crystal & symmetry & case & method & result & experiment \\
\hline
BiTe2Br4 & P-1, triclinic & - & r2SCAN+D3(BJ) & a 7.225 Å; unit-cell edge length b 7.684 Å; cell length c 9.210 Å & a = 7.26, b = 7.737, c = 9.018 Å (crystal structure analysis, on the paper's own axes) \\
Heusler Co2MnGa & Fm-3m & Cr substituting for Mn, 1 in 8 & GGA-PBEsol & a 5.635 Å; doped-site bond distance d_avg, averaged over the 8 nearest neighbours 2.422 Å; ΔV/V (per-atom volumes) 0.103 % & - \\
RbK2Cl3 & Immm & - & r²SCAN & a 4.515 Å; unit-cell edge length b 6.415 Å; cell length c 13.59 Å; density ρ 2.279 g cm⁻³; mean nearest-neighbour distance 3.154 Å; shortest nearest-neighbor distance 3.131 Å & - \\
LaCo2BP & I4mm & - & r²SCAN & a 3.646 Å; cell length c 10.90 Å & - \\
dolomite-type BaB2SnO6 & - & Ga substitutional on Sn, 1/4 substitution & r²SCAN & a 5.028 Å; cell length c 17.50 Å; doped-site bond distance d_avg, averaged over the 6 nearest neighbours 1.990 Å; ΔV/V (per-atom volumes) -1.242 % & - \\
WVS3Se & Imm2, orthorhombic & As substitutional on S (site 2 of 3), 1/12 substitution & r2SCAN+D3(BJ) & a 3.209 Å; unit-cell edge length b 24.97 Å; cell length c 5.525 Å; doped-site bond distance d_avg, averaged over the 3 nearest neighbours 2.544 Å; ΔV/V (per-atom volumes) 0.239 % & - \\
Ag4TiTe4 & I-42m, tetragonal & Bi substitutional on Ti, 1/4 substitution & r²SCAN & a 6.429 Å; cell length c 13.05 Å; doped-site bond distance d_avg, averaged over the 4 nearest neighbours 3.016 Å; ΔV/V (per-atom volumes) 1.978 % & - \\
La4InGa2 & R-3m, rhombohedral & Mg substitutional on In, 1/4 substitution & r²SCAN & a 5.332 Å; cell length c 25.91 Å; doped-site bond distance d_avg, averaged over the 14 nearest neighbours 3.507 Å; ΔV/V (per-atom volumes) -0.390 % & - \\